Compound & Symmetry & System & measured & Theory & Remark & Result \\
\hline
Na6SO5 & P3 & - & - & r2SCAN meta-GGA & - & energy relative to the composition-weighted average of NaO and NaS in their P6̄2m forms 11.54 meV per atom \\
hafnium vanadium silicide HfVSi & P4/nmm & (100)-oriented surface, t_film = 7.2 Å & - & r2SCAN meta-GGA & - & E_vac − EF 4.17 eV \\
c-BP & - & (110)-oriented surface, t_film = 11.3 Å & - & DFT (PBE) & - & mean nearest-neighbour (NN) spacing 1.938 Å; separation of the film's two opposite outermost atomic planes 9.917 Å; minimum interatomic distance 1.896 Å \\
MoTe2 & Pa-3 & (001) surface, 10.1 Å film & bulk MoTe2 (2H, P63/mmc): band gap 1.0 eV & DFT (PBE) & - & calculated E_gap 0.00 eV \\
barium manganese cobalt arsenide BaMnCoAs₂ & I4̄m2 & (100)-oriented surface, t_film = 6.0 Å & - & DFT (PBE) & - & mean nearest-neighbour (NN) spacing 2.547 Å; separation of the film's two opposite outermost atomic planes 4.602 Å; minimum interatomic distance 2.249 Å \\
wurtzite ZnO & P6₃mc & (101̄0)-oriented surface, t_film = 5.7 Å & bulk ZnO (P63mc): band gap 3.37 eV (300 K) & PBE0@PBE & - & calculated smallest valence-to-conduction band gap at the same k-point 3.722 eV \\
trirutile MgSb₂O₆ & - & - & volume 10.97 Å³/atom (diffraction) & PET-OMat-S (machine-learned potential) & - & V/N 11.7 Å^3/atom \\
AlN & F-43m & (110) surface, 13.9 Å film & AlN (F-43m): smallest direct gap 5.93 eV (film, spectroscopic ellipsometry) & HSE06@PBE & - & calculated smallest valence-to-conduction band gap at the same k-point 4.117 eV \\
La₂MgIn₉ intermetallic & P3̄m1 & - & - & DFT (PBE) & - & density of states N(E) averaged over approximately EF ± 0.4 eV 0.522 states/eV per atom \\
beta-NaS & - & P_S, 1 out of 16 & - & DFT (PBE) & - & cell parameter a 4.528 Å; length of lattice vector c 10.33 Å; mean distance between the dopant and the closest atom 2.159 Å; per-atom volume change ΔV/V0 0.640 % \\
ruthenium zinc boride RuZnB₄ & Pmm2 & (110)-oriented surface, t_film = 4.9 Å & - & PET-OMat-S (machine-learned potential) & - & E_surf 0.49 J/m² \\
hexagonal GaP & - & (112̄0)-oriented surface, t_film = 7.8 Å & GaP (F-43m): electron affinity 3.7 eV & PBEsol+D3(BJ) & - & electron affinity χ 3.79 eV \\
sodium chromium selenide NaCrSe₂ & R3̄m & Ca_Na, 1 out of 7 & - & r2SCAN meta-GGA & - & cell parameter a 3.794 Å; length of lattice vector c 20.06 Å; mean dopant–neighbour distance over the 6 closest atoms 2.932 Å; per-atom volume change ΔV/V0 0.927 % \\
GeBiSbTe4 & R3m & sheet, 1 layer & - & DFT-LDA & doubtful & ionization potential (IP) 5.38 eV \\
ordered In₀.₂Ga₀.₈P₀.₂Sb₀.₈ & Cm & - & - & SevenNet-0 (machine-learned potential) & without LO-TO splitting & highest optical phonon frequency at Γ 298 cm⁻¹ \\
FeCo3 & Pm-3m & - & - & r2SCAN meta-GGA & - & cell parameter a 3.535 Å; crystal density 8.743 g/cc; mean nearest-neighbour (NN) spacing 2.500 Å; minimum interatomic distance 2.500 Å \\
PbCl2-type BaCl₂ & - & (001)-oriented surface, t_film = 4.7 Å & - & rev-vdW-DF2 & - & electron affinity χ 2.36 eV \\
Ta2O5 & Pmmn & (010) surface, 6.5 Å film & bulk Ta2O5 (phase not stated): band gap 4.0 eV (approximate) & HSE06@PBE & - & calculated E_gap 3.79 eV \\
TiW₃ intermetallic & Cmmm & (010)-oriented surface, t_film = 9.0 Å & - & DFT (PBEsol) & - & mean nearest-neighbour (NN) spacing 2.685 Å; separation of the film's two opposite outermost atomic planes 6.826 Å; minimum interatomic distance 2.657 Å \\
PtPd & - & (101) film, about 14 Å thick ({111} on the underlying cubic axes), with Ru for the outermost Pt & - & DFT (PBEsol) & - & net magnetic moment μ 0.05 μB/atom \\
orthorhombic ZnSiN₂ & Pna2₁ & - & - & optB88-vdW & doubtful: it includes the strain energy of another functional's geometry & E_form -0.96 eV per atom \\
Si₃C & Pmn2₁ & - & - & PW91 & doubtful: it includes the strain energy of another functional's geometry & E_form 0.14 eV per atom \\
Y6Tl2SiC & Fm-3m & - & - & DFT (PBEsol) & doubtful & polycrystalline shear modulus in the Voigt-Reuss-Hill approximation 46.92 GPa; Young's modulus (Voigt–Reuss–Hill average) 113.8 GPa; Poisson's ratio (Hill) 0.213; longitudinal wave velocity of the polycrystalline aggregate 4.540 km s⁻¹; polycrystalline shear wave velocity 2.741 km s⁻¹; θD from the mean sound velocity 304.1 K \\
ordered Hf₀.₅Zr₀.₅Al₃ & I4mm & - & - & DFT (PBEsol) & - & cell parameter a 3.977 Å; length of lattice vector c 17.12 Å; crystal density 5.294 g/cc; mean nearest-neighbour (NN) spacing 2.813 Å; minimum interatomic distance 2.812 Å \\
Sc2Ge2Te5 & P-3m1 & neutral Sc vacancy, 36-atom cell & - & rev-vdW-DF2 & - & mean radial shift ⟨Δr⟩ of the defect's first neighbours (negative if inward) 0.118 Å; displacement d_max of the most displaced host atom 0.410 Å \\
bismuth indium sulfide BiInS₃ & - & Sn_In in a sheet, 1 out of 7 & - & DFT (PBEsol) & - & calculated largest energy gap near the Fermi level 0.949 eV; calculated energy separation between the highest filled and lowest empty states 0.137 eV \\
potassium magnesium scandium nitride KMgScN₂ & P4̄m2 & Sb_Mg, 1 out of 8 & - & DFT (PBEsol) & - & ΔE_sub 2.99 eV \\
calcium silver arsenide CaAgAs & P6̄2m & - & - & r2SCAN meta-GGA & - & calculated E_gap 0.00 eV \\
tin silicide SnSi₂ & I4̄m2 & - & - & DFT (PBE) & - & calculated smallest valence-to-conduction band gap at the same k-point 0.342 eV \\
SrN2 & I4/mmm & (001) surface, 12.6 Å film & - & DFT (PBE) & - & mean nearest-neighbour (NN) spacing 1.657 Å; separation of the film's two opposite outermost atomic planes 10.64 Å; minimum interatomic distance 1.255 Å \\
fluorite-type PbF₂ & - & (111)-oriented surface, t_film = 10.4 Å & - & DFT-LDA & - & ionization potential (IP) 7.13 eV \\
lead tin selenide PbSnSe₂ & R3̄m & (112̄0)-oriented surface, t_film = 6.5 Å & - & DFT (PBE) & - & mean nearest-neighbour (NN) spacing 2.937 Å; separation of the film's two opposite outermost atomic planes 4.125 Å; minimum interatomic distance 2.893 Å \\